Hf2WMo3N6 (P3m1); WC; density of states N(E) averaged over approximately EF ± 0.4 eV 0.404 states/eV per atom
SnPbGeSi (Pmm2), -1.5% biaxial strain in the (001) plane; SCAN; density of states N(E) averaged over approximately EF ± 0.4 eV 0.080 states/eV per atom
VWMo2S8 (P-6m2, No. 187), using the TaWMo2S8 cell parameters; PBE+D3(BJ); density of states N(E) averaged over approximately EF ± 0.4 eV 0.149 states/eV per atom; spin polarisation near the Fermi level -26.63 %; largest atomic spin magnetic moment 0.750 μB
Mg2ScV (Pmmm), no spin; r²SCAN; density of states N(E) averaged over approximately EF ± 0.4 eV 1.271 states/eV per atom
CuIn4GaS8 (F-43m, No. 216), (111) biaxial strain, ε∥ = +2%, ε⊥ = 0; PBE; density of states N(E) averaged over approximately EF ± 0.4 eV 0.104 states/eV per atom; E_strain 7.743 meV/atom; average of the two in-plane principal stresses (tension taken as positive) 2.962 GPa
PbTiCSn (P3m1); r²SCAN; density of states N(E) averaged over approximately EF ± 0.4 eV 0.521 states/eV per atom
Mg14WGa (Amm2); PW91; density of states N(E) averaged over approximately EF ± 0.4 eV 0.534 states/eV per atom
Ca2RuO4 (Cmce), +1% biaxial strain in the (001) plane; PBEsol; density of states N(E) averaged over approximately EF ± 0.4 eV 0.410 states/eV per atom; spin polarisation near the Fermi level -10.92 %; largest atomic spin magnetic moment 0.812 μB [expt.: unstrained Ca2RuO4 (S-Pbca (insulating)): ordered moment 1.3 μB (for Ru, neutron powder diffraction)]
NiMn (P4/mmm); PBE; density of states N(E) averaged over approximately EF ± 0.4 eV 0.918 states/eV per atom; largest atomic spin magnetic moment 2.722 μB
ordered AgGaSe1.5Te0.5 (P3m1, No. 156); r2SCAN+D3(BJ); density of states N(E) averaged over approximately EF ± 0.4 eV 0.491 states/eV per atom
Ca2MgPbGe2 (I-4, No. 82); PBEsol; density of states N(E) averaged over approximately EF ± 0.4 eV 0.333 states/eV per atom; relative energy taking the P-4m2 atomic ordering with 100% unlike-species pairs as zero 51.71 meV/atom
ZrSiCSn (P3m1), on the lattice of GeSiCSn; MS2; density of states N(E) averaged over approximately EF ± 0.4 eV 0.527 states/eV per atom
Co5Ni3SiGe3 (P3m1); RPBE; density of states N(E) averaged over approximately EF ± 0.4 eV 0.824 states/eV per atom; spin polarisation near the Fermi level -9.30 %; largest atomic spin magnetic moment 0.445 μB
AuFeOS (Cmme); PBE; density of states N(E) averaged over approximately EF ± 0.4 eV 0.666 states/eV per atom; largest atomic spin magnetic moment 3.267 μB
Mn3PtTe4 (C2/m), no spin; WC; density of states N(E) averaged over approximately EF ± 0.4 eV 1.142 states/eV per atom
Zr2NbSnTe8 (P2/m); r²SCAN; density of states N(E) averaged over approximately EF ± 0.4 eV 0.364 states/eV per atom
Hf4Ni7Ge6 (Im-3m), -0.8% uniaxial strain along [001]; r²SCAN; density of states N(E) averaged over approximately EF ± 0.4 eV 0.721 states/eV per atom; E_strain 0.466 meV/atom; axial stress under uniaxial loading (tensile positive) -1.306 GPa
ordered ThPSe0.5S0.5 (P2_1/m, No. 11), at a pressure of 3 GPa; LDA; density of states N(E) averaged over approximately EF ± 0.4 eV 0.276 states/eV per atom
NbW3S5Se3 (Pm, No. 6), (001) biaxial strain, ε∥ = +2.25%, ε⊥ = 0; PBE+D3(BJ) (remark: doubtful); density of states N(E) averaged over approximately EF ± 0.4 eV 0.255 states/eV per atom
chromium disulfide (Fd-3m, No. 227), +1.5% (001) biaxial strain; PBEsol; density of states N(E) averaged over approximately EF ± 0.4 eV 0.680 states/eV per atom; spin polarisation near the Fermi level 77.74 %; largest atomic spin magnetic moment 2.245 μB; E_strain 1.781 meV/atom; average of the two in-plane principal stresses (tension taken as positive) 1.135 GPa
WHf2SiO8 (P3m1, No. 156); PBE; density of states N(E) averaged over approximately EF ± 0.4 eV 0.379 states/eV per atom
Zr3Nb2Al3 (P6_3/mcm, No. 193); PBEsol; density of states N(E) averaged over approximately EF ± 0.4 eV 0.775 states/eV per atom
ordered Cd2In0.5Ga0.5O3 (P2/m, No. 10); r²SCAN; density of states N(E) averaged over approximately EF ± 0.4 eV 0.150 states/eV per atom
HfW2VO8 (P2/m, No. 10), using the HfW2NbO8 cell parameters; AM05; density of states N(E) averaged over approximately EF ± 0.4 eV 0.508 states/eV per atom